| compound | space group | functional | average volume per atom [A^3/atom] | observed |
|---|---|---|---|---|
| monoclinic potassium hexabromohafnate | P21/c | r2SCAN+rVV10 | 32.0 | - |
| Tl2Pd2US4 | C2/m | DFT (r2SCAN) | 23.4 | - |
| hexagonal CsK2 | P63/mmc | DFT (r2SCAN) | 92.6 | volume 87.50 Å³/atom (diffraction) |
| Mg2Hg2OF6 | Fd-3m | DFT (r2SCAN) | 12.4 | - |
| cubic Fe7Al | Fm-3m | DFT (r2SCAN) | 12.2 | - |
| LiPbPO4 | Pna21 | DFT (r2SCAN) | 13.2 | volume 12.91 Å³/atom (diffraction) |
| monoclinic Ta8Nb2Pd | C2/m | DFT (r2SCAN) | 17.7 | - |
| CoIr3 | I4/mmm | DFT (r2SCAN) | 13.6 | - |